Computed values

According to GGA-PBEsol, NiCrAs in P-62m has a volume per atom of 12.8 Å^3/atom. In the lab, it shows a volume of 13.09 Å³/atom (diffraction). According to revPBE, TiWNi2 in P4/mmm (on the lattice of TiWRu2) has a calculated band-gap energy of 0.00 eV. At the PBE+D3(BJ) level, BiSb3Te6 in R3m (under uniaxial strain of +1% in the [1-100] direction, other dimensions fixed) shows an elastic strain energy of 0.771 meV per atom and a tension-positive uniaxial stress of 0.771 GPa. At the GGA-PBE level, ReMoSe4 in P-6m2 shows an electronic density of states near the Fermi level (within about 0.2 eV) of 0.548 states/eV per atom. At the r2SCAN+rVV10 level, WNbTiN3 in Pm shows an electronic density of states near the Fermi level (within about 0.4 eV) of 0.211 states/eV per atom. According to GGA-PBE, MnSrF4 in I4/mcm has an effective mass of electrons of 1.13 m_0. According to GGA-PBE, TiAl2Ba3O8 in Cm (remark: doubtful) has a direction-averaged hole mass mh (harmonic mean) of 3.103 m_0. According to GGA-PBEsol, Mg2ZnO3 in Immm (+1.5% biaxial strain in the (001) plane) has a lowest optical-branch frequency at the BZ center (negative for an imaginary mode) of 156.5 cm-1, an average electronic part of the relative permittivity of 3.835 and a static refractive index n(0) averaged over directions of 1.958.